Simulation summary

lithium calcium rhenium nitride LiCa2ReN4 (P21/m) by DFT-r2SCAN → electron effective mass for density of states calculations 1.1 m₀, N_C (300 K) 2.7e+19 cm⁻³, energy separation between the two lowest conduction bands 0.86 eV, hole effective mass m_h* 1.5 m₀, hole DOS effective mass 3.1 m₀, N_v at room temperature 1.3e+20 cm⁻³
V-Fe compound V3Fe2 (P4/mmm) by DFT-r2SCAN → formation energy -0.07 eV atom⁻¹
PaPoO (P4/nmm) by r2SCAN+rVV10 → V/N 23.4 Å3/atom
Zr2PdSi2 (C2/m) by DFT-r2SCAN → interband contribution to ε_2 at 3 eV 13, interband contribution to ε_2 at 5 eV 10
CeNH (F-43m) by DFT-HSE06 → calculated VBM–CBM gap 2.59 eV
Sc-Mg-Pt-Ga compound ScMgPt2Ga4 (Amm2) by DFT-r2SCAN → second-order elastic constant C44 34.9 GPa, second-order elastic constant C55 58.3 GPa, second-order elastic constant C66 69.8 GPa
pyrite-type GeN2 (Pa-3) by DFT-r2SCAN → B_0 274 GPa [measured: bulk modulus 284 GPa]
Ir2Cu3Zn4 (C2/m) by DFT-r2SCAN → Bader volume averaged over Ir sites 19.1 Å³, Bader volume averaged over Cu sites 11.6 Å³, Bader volume averaged over Zn sites 11.0 Å³